First-principles data

* TaTiO4 in P4/mmm: r²SCAN maximum local spin moment 0.824 μ_B
* copper(I) chromite in C2/m: r²SCAN maximum local spin moment 2.808 μ_B [measured: CuCrO2 (R-3m): ordered moment = 2.8 μB (for Cr, give or take 0.2, the largest moment of an elliptical helix, at 5 K, by neutron diffraction, on a single crystal)]
* VLi6Br7Cl in I4mm: rSCAN maximum local spin moment 2.659 μ_B
* chromium thiobromide in Pmmn: r2SCAN+rVV10 maximum local spin moment 3.013 μ_B [measured: ordered moment = 3.09 μB (orthorhombic FeOCl-type, for Cr, 1.8 K, neutron powder diffraction)]
* half-Heusler CoVSb: GGA-PBEsol maximum local spin moment 1.060 μ_B
* SbTiO3 in R3m, (11-20) surface, 5.6 Å film: GGA-PBEsol maximum local spin moment 0.321 μ_B
* CdI2-type cobalt(IV) oxide, atomically thin sheet, 1L: LDA+U maximum local spin moment 1.060 μ_B
* rutile-type manganous fluoride: revPBE maximum local spin moment 4.455 μ_B [measured: ordered moment = 5 μB (rutile, for Mn)]
* trilithium nitride in P6/mmm, neutral lithium vacancy (V_Li) (6-fold site), 32-atom supercell: GGA-PBEsol maximum local spin moment 0.290 μ_B
* VF4 in P21/c, sheet, 1 layer: LDA maximum local spin moment 1.069 μ_B
* NaGdSSe in R3m: GGA-PBEsol maximum local spin moment 6.774 μ_B
* beta-Mn2V2O7 in C2/m, (110) surface, 15.3 Å film: r²SCAN maximum local spin moment 4.443 μ_B